DFT results

[BEEF-vdW] CuAu-ordered CuInS2 (P-4m2, no. 115), under biaxial strain of +1% in the (001) plane (remark: without LO-TO splitting): highest zone-center phonon frequency = 278 cm⁻¹ [experimental value: unstrained CuInS2 (I-42d): highest zone-centre phonon = 328 cm⁻¹ (infrared spectroscopy)]
[HSE06] Ir2MgAl (P4/mmm, no. 123) (remark: without LO-TO splitting): highest zone-center phonon frequency = 394 cm⁻¹
[HSE06] PdSiTe (F-43m, no. 216) (remark: without LO-TO splitting): highest zone-center phonon frequency = 143 cm⁻¹
[PBEsol] Cd2Hg2ZnS5 (R3m), +1.5% biaxial strain in the (0001) plane (remark: without LO-TO splitting): highest zone-center phonon frequency = 315 cm⁻¹
[PET-OMAD-S (machine-learned potential)] BaCaLa2Cu (P4/mmm) (remark: without LO-TO splitting): highest zone-center phonon frequency = 202 cm⁻¹
[rVV10] TaS2 (R-3m), +2.25% shear strain between [11-20] and [1-100] (remark: without LO-TO splitting): highest zone-center phonon frequency = 361 cm⁻¹ [experimental value: unstrained TaS2 (2H, P63/mmc): highest zone-centre phonon = 400 cm⁻¹ (Raman spectroscopy)]
[r2SCAN+D3(BJ)] In2Ga2SSe3 (Pm, no. 6), (001) in-plane biaxial strain of -3%, no out-of-plane cell relaxation (remark: without LO-TO splitting): highest zone-center phonon frequency = 322 cm⁻¹
[PBEsol] CdLaCuGa2 (I-4m2, no. 119) (remark: without LO-TO splitting): highest zone-center phonon frequency = 226 cm⁻¹
[PET-OMat-S (machine-learned potential)] Pb4CdSTe4 (R3m, no. 160), +2.4% [11-20]/[1-100] shear strain (remark: without LO-TO splitting): highest zone-center phonon frequency = 186 cm⁻¹
[HSE06] kotulskite (PdTe) (P63/mmc), -0.75% uniaxial strain along [0001] (remark: without LO-TO splitting): highest zone-center phonon frequency = 188 cm⁻¹
[LDA] cubic SnTe, -2.25% axial strain along [001] at fixed cross-section (remark: without LO-TO splitting): highest zone-center phonon frequency = 59 cm⁻¹ [experimental value: unstrained SnTe (rock salt, Fm-3m): zone-centre TO phonon = 3.2 meV (4 K)]
[r²SCAN] Zn2SnPbSb4 (I-4), at 1.5 GPa (remark: without LO-TO splitting): highest zone-center phonon frequency = 210 cm⁻¹
[PBEsol] 4H-ZnS, -0.8% strain applied along the [0001] axis (remark: without LO-TO splitting): highest zone-center phonon frequency = 340 cm⁻¹ [experimental value: unstrained ZnS (F-43m): highest zone-centre phonon = 278 cm⁻¹ (at 16 K, by Raman scattering)]
[PBEsol] ScInZnSe3 (Cmcm, no. 63), under biaxial strain of +1% in the (010) plane (remark: without LO-TO splitting): highest zone-center phonon frequency = 255 cm⁻¹
[PET-MAD-S 1.6+D3(BJ) (machine-learned potential)] AgCuHgGeSe4 (I-4, no. 82), under biaxial strain of -0.5% in the (100) plane (remark: without LO-TO splitting): highest zone-center phonon frequency = 257 cm⁻¹
[r²SCAN] Ca2Au2AsP (P3m1) (remark: doubtful; without LO-TO splitting): highest zone-center phonon frequency = 232 cm⁻¹